Simulation summary

At the r2SCAN level, Hf4NiP in P4/mcc shows a volume of 18 Å³ per atom. At the r2SCAN level, HgCu2Y2 in Cmmm, #65 shows a volume of 21 Å³ per atom. According to LDA, CuAu-type BiLi has a volume of 22 Å³ per atom. At the r2SCAN+rVV10 level, MgPd3As in Pnma shows a volume of 16 Å³ per atom. Measurements on Ni3Sn (Pm-3m) find a volume of 13.03 Å³/atom (diffraction). At the r2SCAN level, L12 Ni3Sn in Pm-3m shows a volume of 13 Å³ per atom. In experiments on VO (Fm-3m), the volume is 8.74 Å³/atom (diffraction). At the r2SCAN level, VO in Pmmn, #59 shows a volume of 10 Å³ per atom. At the HSE06 level, LuSnSbO6 in P312 shows a volume of 13 Å³ per atom. At the r2SCAN level, Ni12Dy2As7 in P-6, #174 shows a volume of 14 Å³ per atom. According to r2SCAN+rVV10, ScBr in R-3m, #166 has a volume of 26 Å³ per atom. According to r2SCAN, Ca2SnGeN4 in I-42m has a volume of 15 Å³ per atom. At the vdW-DF-cx level, Y3Se4 in R3m, #160 shows a volume of 26 Å³ per atom. At the r2SCAN+rVV10 level, Bi3OS3 in P63/m, #176 shows a volume of 26 Å³ per atom. At the HSE06+D3 level, Nb3Bi5O15 in Pnc2, #30 shows a volume of 14 Å³ per atom. At the r2SCAN level, ZnPa5 in C2/m, #12 shows a volume of 23 Å³ per atom. At the r2SCAN+rVV10 level, Zn4BaKAs4 in P4/mmm, #123 shows a volume of 23 Å³ per atom. According to r2SCAN, Y3AsSe2 in Immm, #71 has a volume of 24 Å³ per atom.